formula  symmetry  system  method  volume [Å³ per atom]  measured
anatase (O₂Ti)  -  -2% (001) biaxial strain  GFN1-xTB (tight binding)  10.1  unstrained O2Ti (I41/amd): volume = 11.36 Å³/atom (diffraction)
BaO₃Ti  Amm2, No. 38  -  DFT-PBE  13.5  volume = 12.87 Å³/atom (diffraction)
Pb2HfTiO6  P4/mmm  -  DFT-PBE  13.5  -
Na  Im-3m  -  PBE+D3(BJ)  33.4  volume = 37.71 Å³/atom (5 K, diffraction)
Hg₈S₃Se₃Te₂  P3m1, No. 156  -  Stillinger-Weber (force field)  28.1  -
BiPb  P6̄m2, No. 187  -  rSCAN  31.4  -
ideal beta-cristobalite GeO₂  -  -2% (110) biaxial strain  DFT-PBEsol  21.1  unstrained GeO2 (P42/mnm): volume = 9.20 Å³/atom (diffraction)
Al₂HfO₆Pb  Imm2, No. 44  -  MACE-MPA-0+D3(BJ) (machine-learned potential)  10.7  -
W2Hf2S7Se  Pm  -  r²SCAN+D3(BJ)  20.1  -
Mo₂NbSe₈W  Imm2, No. 44  -  PBE+D3(BJ)  20.0  -
Co₃NiSi₄  R3, No. 146  +2% (112̄0) biaxial strain  DFT-PBEsol  10.9  -
LiNa₃S₄  P3m1, No. 156  -  PET-OMat-S (machine-learned potential)  21.2  -
Si₂Sn₃  Cm, No. 8  -  DFT-PBEsol  28.2  -
Ti9Nb  P-6m2  -3% uniaxial strain along [0001]  PET-MAD-S 1.6 (machine-learned potential)  17.3  -
LaNdH6  R-3m  -1% uniaxial strain along [11-20]  PET-OMat-S (machine-learned potential)  10.4  -
Au₂CoCuSn₄  P2/m, No. 10  -  SevenNet-l3i5 (machine-learned potential)  20.7  -